Calculated properties

Within PBEsol, monoclinic W$_2$ScCuO$_8$ (space group P2) (remark: doubtful) is found to have a mean electron mass of 2.36 electron masses.
Within PBE, 8H-ZnS (space group P63mc) is found to have a volume of 20.2 Å³ per atom. In experiments on it, the volume is 19.71 Å³/atom (8-layer polytype, diffraction).
Within PBEsol, orthorhombic FeB$_2$ (space group Pnma) ((010)-plane biaxial strain: +1%) is found to have an energy relative to the unstrained cell of 2.991 meV/atom and a mean in-plane stress, positive in tension of 6.811 GPa.
Within PBE, L10 NiMn (at 3 GPa) is found to have a calculated band gap of 0.00 eV. Measurements on NiMn (L1_0, P4/mmm) at ambient pressure find a band gap of 0 eV (a metal, no gap).
tetragonal Ni$_6$FeMn (space group P4/mmm) was studied in PBE, where its net moment equals 1.23 μB per atom.
Within PBEsol, tetragonal SnZrBa$_2$O$_6$ (space group P4/mmm) (ε$_{biax}$ = +3% in the (100) plane, all other strains zero) (remark: without LO-TO splitting) is found to have a top optical phonon of 606 cm⁻¹.
zinc-blende InN was studied in PET-OMAD-S (machine-learned potential), where its volume equals 15.5 Å³ per atom. Measurements on InN (P63mc) find a volume of 15.39 Å³/atom (diffraction).
A sheet of PbCl2 (on the lattice of PbBr2) was studied in HSE06@PBE, where its calculated smallest direct gap equals 4.728 eV.